First-principles data

We ran r2SCAN with HSE06 band edges on a bromine substitutional on sulfur in Bi$_3$In$_4$S$_{10}$ in P-1, no. 2 (site 2i at 0.37 0.52 0.9, in the growth that favours it most) and found that its formation energy (charge +1, Fermi level at VBM) is -0.51 eV and its formation energy (charge -1, Fermi level at VBM) is 2.21 eV.

We ran r2SCAN+rVV10 on BaSnSb$_2$(100) surface in I4/mcm, no. 140 (terminated by Sb over BaSn) and found that its surface formation energy is 0.59 J/m^2.

When TiNb$_3$S$_6$(10-10) surface in P6$_3$22, no. 182 (terminated by half a layer of Nb$_2$S$_4$ over TiNb$_2$S$_4$) is calculated with DFT-r2SCAN, the vacuum work function is 4.42 eV.

When the (102) surface of Ga3AlP4 in I-42m (ending in Ga3AlP4 over Ga3AlP4, from the bulk band edges) is calculated with DFT-HSE06, the E$_{vac}$ − E$_{VBM}$ is 5.88 eV.

We ran r2SCAN+rVV10 on the (011) surface of BaYCuSe3 in Cmcm (ending in Cu over Se, from the bulk band edges) and found that its E$_{vac}$ − E$_{VBM}$ is 5.27 eV.

We ran r2SCAN+rVV10 on Cd$_2$SeS(110) surface in I-42d, no. 122 (terminated by Cd$_2$SeS over Cd$_2$SeS) and found that its direction-averaged surface stress (tensile positive) is 0.2 N/m.

We ran RPA+ on HSE06's orbitals on migration of the lithium interstitial in 4H-SiC (+1 charge state) (remark: this method missed its lab check) and found that its migration barrier in the (0 0 1) plane is 2.01 eV.

We ran r2SCAN+rVV10 on BeBr$_2$(120) surface in Ibam, no. 72 (terminated by Br over Be$_2$Br$_2$) and found that its direction-averaged surface stress (tensile positive) is 0.0 N/m.

When the oxygen vacancy in CuInW$_2$O$_8$ in C2/c, no. 15 (site 8f at 0.13 0.32 0.1, in the growth that favours it most) is calculated with r2SCAN with HSE06 band edges (remark: further charges may be stable), the formation energy (charge +2, Fermi level at VBM) is 2.00 eV, the formation energy (charge +1, Fermi level at VBM) is 2.59 eV and the formation energy (charge 0, Fermi level at VBM) is 2.96 eV.

When a randomly mixed alloy of W(S$_{1-x}$Se$_x$)$_2$ (x = 0.625) in P6$_3$/mmc, no. 194 is calculated with DFT-HSE06, the theoretical E$_{gap}$ is 1.54 eV.

We ran DFT-r2SCAN on La as a dilute alloying solute in α-Zr$_5$Si$_4$ (remark: it replaces Zr) and found that its heat of solution ΔH$_{sol}$ at the solubility limit is 0.67 eV and its volume change ΔV is 13.9 Å³ per solute atom.

We ran r2SCAN+rVV10 with HSE06 band edges on a bromine substitutional on selenium in Rb$_3$GePSe$_7$ in P-1, no. 2 (site 2i at 0.47 0.48 0.7, in the growth that favours it most) and found that its formation energy (charge +1, Fermi level at VBM) is 0.10 eV, its formation energy (charge 0, Fermi level at VBM) is 0.92 eV and its formation energy (charge -1, Fermi level at VBM) is 2.32 eV.

When AgGaSeS(110) surface in I2$_1$2$_1$2$_1$, no. 24 (terminated by Se over AgGa, from the bulk band edges) is calculated with DFT-r2SCAN, the E$_{vac}$ − E$_{VBM}$ is 5.86 eV.

When the (111) surface of CuCo2S4 in Fd-3m (ending in half a plane of Co over Cu) is calculated with DFT-r2SCAN, the surface formation energy is 1.12 J/m^2.

We ran r2SCAN with HSE06 band edges on Zn vacancy in Zn4P6N12S in I-43m and found that its charge-state transition level (-1/-2) referenced to the VBM is 1.95 eV and its charge-state transition level (-1/-2) under the CBM is 3.88 eV.

When V$_2$NiRh$_3$(110) surface in Cmmm, no. 65 (terminated by half a layer of Ni over Rh) is calculated with DFT-r2SCAN, the magnetization integrated within the sphere around each topmost V atom is 1.28 μ_B.

When W on Hf's site next to a vacancy of O in monoclinic HfO2 in P21/c is calculated with DFT-HSE06 (remark: shallow levels aren't counted), the most positive stable net charge is 4 e.

When MnRuAs(10-10) surface in P-62m, no. 189 (terminated by Mn over As) is calculated with DFT-r2SCAN, the direction-averaged surface stress (tensile positive) is 2.7 N/m.

We ran DFT-r2SCAN on wurtzite BN(10-10) surface (terminated by BN over BN) and found that its lowest empty surface level below the bottom of the conduction band is 1.47 eV and its direction-averaged surface stress (tensile positive) is -0.1 N/m.

We ran DFT-r2SCAN on a silicon substitutional on zinc next to a fluorine substitutional on oxygen in wurtzite ZnO in P6$_3$mc, no. 186 and found that its pairing energy for F$_{O}$ (q = +1) + Si$_{Zn}$ (q = +2) ⇌ (F$_{O}$–Si$_{Zn}$) (q = +3) (positive if bound) is -1.42 eV.

We ran r2SCAN+rVV10 on In$_8$As$_7$P(110) surface in F-43m, no. 216 (terminated by In$_4$As$_4$ over In$_4$As$_3$P, from the bulk band edges) and found that its E$_{vac}$ − E$_{VBM}$ is 5.12 eV.

When melilite-type Sr$_2$MgSi$_2$O$_7$ is calculated with DFT-r2SCAN, the cell volume per atom is 13.8 Å3/atom. Experiment gives it a volume of 13.81 Å³/atom (293 K, diffraction).

We ran DFT-r2SCAN on the (010) surface of Nb4B3C2 in Cmcm (ending in NbC over NbC and Nb) and found that its vacuum work function is 3.15 eV.

We ran r2SCAN+U on a randomly mixed alloy of V$_x$Ti$_{1-x}$O$_2$ (x = 0.5) in Pmma, no. 51 (remark: The cell didn't keep the structure that is given, since the atoms of one kind of site moved 0.16 Å together, so its values are those of a distorted form) and found that its formation energy is -2.86 eV atom⁻¹.

When a vanadium substitutional on aluminum in AgAlSiSe$_4$ in I-4, no. 82 (in the growth that favours it most) is calculated with r2SCAN+rVV10 with HSE06 band edges, the formation energy (E$_F$ = E$_g$/2) is 0.73 eV.

We ran DFT-r2SCAN on the (210) surface of ZrRh in Pnma (ending in Rh over Zr) and found that its vertical relaxation of surface rhodium (negative towards the centre of the slab) is -0.26 Å.

We ran DFT-HSE06 on Rb$_2$ZrF$_6$(10-10) surface in P-3m1, no. 164 (terminated by RbF over 2 F, from the bulk band edges) and found that its electron affinity χ is -0.14 eV.

We ran DFT-r2SCAN on Bi as a dilute alloying solute in hexagonal Mn$_3$Sn (remark: it replaces Sn; with a chemical potential of -0.16 eV for the replaced atom) and found that its solution energy referenced to the solute's elemental chemical potential is 0.69 eV.

When a gallium-on-silicon antisite defect in Ga$_2$Si$_2$O$_7$ in P2$_1$/c, no. 14 is calculated with r2SCAN with HSE06 band edges (remark: further charges may be stable), the number of unpaired spins in charge state +2 is 1, the number of unpaired spins in charge state 0 is 1 and the number of unpaired spins in charge state -1 is 0.00.

We ran DFT-HSE06 on a sulfur substitutional on phosphorus in Cu$_4$SnP$_{10}$ in R3m, no. 160 (site 9b at 0.16 0.84 0.83) and found that its charge-state transition level (+1/0) referenced to the VBM is 1.03 eV and its charge-state transition level (+1/0) under the CBM is 0.01 eV.

We ran DFT-HSE06 on a carbon substitutional on oxygen next to a carbon substitutional on oxygen in bixbyite In$_2$O$_3$ (remark: C_O–C_O(+6) may not be converged; a level of C_O–C_O may be missing) and found that its metastable charge-state transition level (+7/+6) referenced to the VBM is 0.08 eV, its metastable charge-state transition level (+7/+6) under the CBM is 2.52 eV, its metastable charge-state transition level (+6/+5) referenced to the VBM is 1.06 eV and its metastable charge-state transition level (+6/+5) under the CBM is 1.54 eV.

When a silicon-on-lithium antisite defect in wurtz-stannite Li$_2$CdSiS$_4$ (in the growth that favours it most) is calculated with r2SCAN with HSE06 band edges, the formation energy (charge +3, Fermi level at VBM) is -3.17 eV, the formation energy (charge +2, Fermi level at VBM) is -1.35 eV, the formation energy (charge +1, Fermi level at VBM) is 0.23 eV, the formation energy (charge 0, Fermi level at VBM) is 3.09 eV and the formation energy (charge -1, Fermi level at VBM) is 6.21 eV.